Computed values

## KIrTe2 (P-3m1)
optB88-vdW results
Debye characteristic temperature from elastic data: 217.6 K

## anti-CdCl2-type CY2
DFT-r2SCAN results
Debye characteristic temperature from elastic data: 305.6 K

## silver magnesium bismuth oxide Ag3Mg2BiO6 (C2/m, no. 12)
DFT-PBEsol results
Debye characteristic temperature from elastic data: 318.1 K

## strontium barium sulfide SrBa3S4 (P4/mmm, no. 123)
DFT-PBEsol results
Debye characteristic temperature from elastic data: 268.3 K

## Sr-Zr-Ni compound SrZrNi2 (P4/mmm, no. 123)
DFT-HSE06 results
Debye characteristic temperature from elastic data: 289.3 K

## strontium yttrium silver telluride Sr2YAgTe4 (P2/m, no. 10)
DFT-PBEsol results
Debye characteristic temperature from elastic data: 195.8 K

## TiIr5 (Cmmm)
DFT-PBEsol results
Debye characteristic temperature from elastic data: 445.9 K

## Hf-Li-In compound Hf2LiIn (P4/mmm, no. 123)
HISS results
Debye characteristic temperature from elastic data: 261.7 K

## C2Ge2Si3 (R3m, no. 160)
DFT-PBEsol results
Debye characteristic temperature from elastic data: 420.2 K

## AlB2Ga2P5 (Cm, no. 8)
MACE-MPA-0 (machine-learned potential) results
Debye characteristic temperature from elastic data: 476.3 K

## AsHgSbSn (I212121, no. 24)
DFT-PBEsol results
Debye characteristic temperature from elastic data: 173.9 K

## strontium fluoride SrF2 (Pnma, no. 62)
DFT-PBEsol results
Debye characteristic temperature from elastic data: 316.8 K
expt.: SrF2 (Fm-3m): Debye temperature = 380 K (from elastic constants, ultrasonic elastic constants at low temperature)

## MgSb4Si2Zn (I-4, no. 82)
DFT-PBEsol results
Debye characteristic temperature from elastic data: 249.6 K

## cesium potassium sodium phosphide CsKNaP (P-3m1, no. 164)
DFT-PBEsol results
remark: doubtful: it relaxed to a cell whose proportions differ from the given one's by over 8%
Debye characteristic temperature from elastic data: 167.1 K

## KAlS2 (R-3m)
DFT (LDA) results
Debye characteristic temperature from elastic data: 459.1 K

## Cu2HgS2SnTe2 (Fmm2, no. 42)
DFT-PBEsol results
Debye characteristic temperature from elastic data: 202.7 K